First-principles data

formula; symmetry; system; method; result; experiment
Pb2PtBr6; P2_1/c; -; r2SCAN+rVV10; "density 6.87 g/cm³; energy above competing phases 20 meV/atom; cohesive energy 3.14 eV/atom"; -
W3B2(010) surface; Cmmm; -; RPBE; "adsorption energy of N by RPBE -0.95 eV; adsorption energy of O by RPBE -0.32 eV; adsorption energy of N less that of O by RPBE -0.63 eV"; -
KCl3; P-3c1; -; r2SCAN+rVV10; volume 26.1 Å³/atom; -
cadmium uranate (CdUO4); Cmmm; -; r2SCAN+rVV10; volume 14.1 Å³/atom; volume 14.09 Å³/atom (diffraction)
strontium monosilicide (SrSi); Pnma; (101) slab; DFT-r2SCAN; "barrier to splitting gaseous NH3 in r2SCAN 0.00 eV; barrier to splitting adsorbed NH3 in r2SCAN 0.48 eV; transition-state energy for splitting NH3 in r2SCAN -0.36 eV; adsorption energy of whole NH3 in r2SCAN -0.84 eV; energy of NH3's fragments side by side in r2SCAN -1.74 eV"; -
PbNbS2; P-3m1; -; DFT-r2SCAN; net moment 0.00 μB/atom; -
Sr4Cu13(0001) surface; R-3m; -; DFT-PBE; surface energy 0.15 J/m2; -
NaLiMoO4; P4122; -; DFT-r2SCAN; electronic permittivity by r2SCAN 3.02; -
GaAl2RhO6; R-3; -; DFT-r2SCAN; "electronic permittivity 4.59; lowest optical vibration at Γ 144 cm⁻¹; highest vibration at Γ, with the longitudinal shift 781 cm⁻¹"; -
thorium (Th); Im-3m; -; DFT-r2SCAN; "density 11.87 g/cm³; energy above competing phases 163 meV/atom; cohesive energy 5.78 eV/atom; states at Fermi level 1.40 per eV per atom"; "density 11.1 g/cm³ (β, bcc, high-temperature phase); Th (Fm-3m): cohesive energy 598 kJ/mol (atomisation enthalpy)"
NbIO6; P312; -; r2SCAN+D4; exfoliation energy 13.4 meV/Å²; -
Zr9Pb2C8; R-3m; -; r2SCAN+rVV10; volume 14.9 Å³/atom; -